DFT results

Q: What does r2SCAN give for the gallium aluminum nitride GaAl3N4 in P3m1, no. 156 (P = 5 GPa)?
A: The mean atomic volume is 10 Å^3/atom.

Q: What does r2SCAN give for BaSrI2Br2 in Pmn21?
A: The mean atomic volume is 36 Å^3/atom.

Q: What does r2SCAN give for Al5P2As3 in I-4m2, no. 119 (-1% biaxial strain parallel to (110))?
A: The out-of-plane strain ε⊥ for the (110) orientation is 0.947 %.

Task: estimate the EAM (force field) result for intermetallic Zr4NiCu in P4/mmm, no. 123.
Answer: bulk modulus K 111 GPa

Q: What does PBEsol give for the calcium magnesium bismuth arsenide Ca2MgBiAs in Cmc21, no. 36?
A: The mean atomic volume is 27 Å^3/atom.

Q: What does MACE-MPA-0 (machine-learned potential) give for the magnesium zinc selenide Mg4ZnSe5 in R-3m, no. 166?
A: The C44 is 34.61 GPa, the VRH Poisson's ratio is 0.257, the speed of sound (longitudinal, polycrystalline) is 4.981 km/s, the polycrystalline transverse sound velocity is 2.848 km/s and the θD from elastic constants is 344.1 K.

Q: What does rMGGAC give for Y2Tl2SSe3 in P3m1?
A: The computed lowest direct band-gap energy E_dir is 2.790 eV.

Q: What does PBEsol give for wurtzite indium monoarsenide in P63mc, no. 186 (+1.6% [0001] uniaxial strain, lateral dimensions fixed) (remark: without LO-TO splitting)?
A: The maximum zone-center phonon frequency (no LO-TO splitting) is 207 cm^-1.
In experiments on InAs (P63mc), the highest zone-centre phonon is 217.2 cm⁻¹ (nanostructure, 78 K, Raman scattering).

Q: What does PBEsol give for the iron lead fluoride FePbF6 in R-3, no. 148?
A: The polycrystalline transverse sound velocity is 2.199 km/s and the θD from elastic constants is 274.6 K.

Q: What does CAM-B3LYP+SOC give for In2S3 in C2/m (+2% biaxial strain in the (001) plane)?
A: The computed band gap is 4.3 eV.
In experiments on unstrained In2S3 (beta, tetragonal, I41/amd), the band gap is 2.0 eV (single crystal, optical absorption).

Q: What does r2SCAN+D3(BJ) give for the strontium bismuth oxide SrBi2O4 in C2/m, no. 12 (-1% axial strain in the [001] direction)?
A: The mean atomic volume is 18 Å^3/atom.

Q: What does PBEsol give for NaLiSn2I6 in R3?
A: The static dielectric constant κ is 25.

Q: What does r2SCAN give for the cesium scandium indium bromide Cs2ScInBr6 in R-3, no. 148?
A: The mass per unit volume is 3.933 g/cm³, the mean nearest-neighbour distance is 2.924 angstrom, the lattice constant a is 8.289 angstrom, the c-axis lattice parameter is 19.26 angstrom and the mean Cs-site bond distance (CN = 6) is 3.834 angstrom.

Q: What does AM05 give for dilithium peroxide in P42/mnm, no. 136 (-0.8% axial strain in the [100] direction)?
A: The mean atomic volume is 10 Å^3/atom.
In the lab, unstrained LiO (P63/mmc) shows a volume of 8.47 Å³/atom (diffraction).

Task: estimate the BEEF-vdW result for intermetallic Ta2PtPd in Cmmm, no. 65 (+1% biaxial strain parallel to (001)).
Answer: density of states N(E) averaged over approximately EF ± 0.2 eV 0.699 states/eV per atom, Fermi velocity averaged over the Fermi surface 5.092 10⁵ m/s and average in-plane stress (tensile positive) 4.419 GPa

Q: What does HSE06 give for the platinum telluride PtTe5 in Cmmm, no. 65 (P = 4.5 GPa)?
A: The density of states N(E) averaged over approximately EF ± 0.2 eV is 0.234 states/eV per atom.

Q: What does EV93 give for In2Al3P5 in I-4m2?
A: The direction-averaged hole mass mh (harmonic mean) is 0.337 mₑ.

Task: estimate the PBEsol result for the magnesium ruthenium lead oxide MgRuPb2O6 in C2/m, no. 12.
Answer: speed of sound (longitudinal, polycrystalline) 4.884 km/s, polycrystalline transverse sound velocity 2.471 km/s and θD from elastic constants 358.6 K

Q: What does SG4 give for the potassium thallium iodide KTlI2 in R3m, no. 160?
A: The C13 is 10.71 GPa, the C33 is 24.43 GPa, the C44 is 8.79 GPa, the VRH Poisson's ratio is 0.319, the speed of sound (longitudinal, polycrystalline) is 2.052 km/s and the polycrystalline transverse sound velocity is 1.059 km/s.

Task: estimate the HSE06 result for Mg2YSi2 in P4/mmm (+1.6% biaxial strain in the (001) plane, other dimensions held).
Answer: computed band gap 0.0 eV

Q: What does PBEsol give for MgTeO4 in I-4, no. 82 (same cell size and shape as MgSeO4)?
A: The wavenumber of the lowest-lying optical phonon at the Brillouin zone centre (negative if imaginary) is 115.7 cm^-1.

Q: What does PET-OMat-S (machine-learned potential) give for SnC6Si in P3m1?
A: The ΔHf is 1.0 eV/atom.

Task: estimate the HSE06 result for the hafnium carbide Hf2C in R-3m, no. 166.
Answer: density of states N(E) averaged over approximately EF ± 0.2 eV 0.486 states/eV per atom and Fermi velocity averaged over the Fermi surface 4.669 10⁵ m/s

Q: What does rSCAN give for intermetallic Cu2Sn3 in P-3m1, no. 164?
A: The ΔHf is 0.2 eV/atom.

Task: estimate the optPBE-vdW result for the rubidium chromium fluoride RbCrF6 in R-3, no. 148.
Answer: wavenumber of the lowest-lying optical phonon at the Brillouin zone centre (negative if imaginary) 67.68 cm^-1

Task: estimate the PBEsol result for intermetallic SrLaIr4 in F-43m, no. 216.
Answer: mean atomic volume 19 Å^3/atom

Task: estimate the PBEsol result for the magnesium zinc oxide MgZn3O4 in P-4m2, no. 115 (+2% biaxial strain parallel to (001)).
Answer: wavenumber of the lowest-lying optical phonon at the Brillouin zone centre (negative if imaginary) 110.1 cm^-1, mean phonon thermal conductivity κph at a temperature of 300 K 29.34 W/(m K), κL (⊥ c, 300 K) 32.27 W/(m K), c-axis component of the lattice thermal conductivity tensor at room temperature 23.48 W/(m K) and average κL at room temperature (isotopically pure) 31.52 W/(m K)

Q: What does PBEsol give for strontium hexafluorogermanate in Fm-3m, no. 225 (+1.2% biaxial strain parallel to (111))?
A: The energy relative to the unstrained structure is 0.607 meV/atom and the average in-plane stress (tensile positive) is 0.441 GPa.

Task: estimate the SevenNet-0 (machine-learned potential) result for In4AsBi3 in P-43m, no. 215.
Answer: Hill-averaged shear modulus GH 9.85 GPa, E_VRH 26.90 GPa, C11 43.93 GPa, C12 28.05 GPa, C44 11.38 GPa and VRH Poisson's ratio 0.365

Q: What does r2SCAN-L give for intermetallic YPd6Ga in P4/mmm, no. 123?
A: The density of states N(E) averaged over approximately EF ± 0.2 eV is 0.656 states/eV per atom.

Task: estimate the LDA result for BiGaO3 in R-3.
Answer: bulk modulus K 53 GPa

Task: estimate the MACE-MPA-0 (machine-learned potential) result for the cesium silver gold telluride Cs2AgAuTe2 in P-6m2, no. 187.
Answer: Hill-averaged shear modulus GH 12.17 GPa, E_VRH 31.03 GPa, C11 57.20 GPa, C12 26.96 GPa, C13 7.14 GPa and C33 29.35 GPa